Computed values

With HISS+SOC, we obtain for Lu₂SiO₅ (space group I4₁/amd, tetragonal) (on the lattice of Sc2SiO5) a computed band-gap energy of 5.51 eV. In experiments on unstrained Lu2SiO5 (C2/c), the optical gap is 6.6 eV (8 K).
Calculations on Y₂Ni₃P₄ (space group P4̄m2, tetragonal) with GGA-PBEsol yield an electronic density of states near the Fermi level (within about 0.2 eV) of 0.312 states/eV per atom, a G_H of 91.97 GPa, a modulus of elasticity (Hill average) of 228.7 GPa, an elastic stiffness constant C11 of 264.8 GPa, an elastic stiffness constant C12 of 79.65 GPa and an elastic stiffness constant C13 of 99.58 GPa.
Calculations on MgSc₂SeSTe₂ (space group P1, triclinic) with RS-DDH yield a computed smallest direct gap of 2.757 eV.
Calculations on LaRuGa5 (space group P4/mmm) with GGA-PBEsol yield a bulk elastic modulus of 92 GPa.
With r2SCAN+SOC, we obtain for In₂Al₂PSb₃ (space group P4̄m2, tetragonal) a mean atomic volume of 29.8 Å3/atom.
Calculations on WCo2Ni (space group P4/mmm) (on the lattice of TiCo2Ni) with r2SCAN meta-GGA yield an electronic density of states near the Fermi level (within about 0.2 eV) of 1.123 states/eV per atom, a mean Fermi velocity ⟨v_F⟩ of 2.087 10⁵ m/s, a spin polarization P close to the Fermi level of 28.77 % and a highest spin magnetic moment among all atomic sites of 0.582 Bohr magnetons.
With HSE06 hybrid DFT, we obtain for RuGe2 (space group C2/m) (remark: doubtful) a computed smallest direct gap of 0.562 eV.
With r2SCAN+D3(BJ), we obtain for HfSi₂S₆ (space group P3̄1m, trigonal) an E_form of -1.02 eV/atom.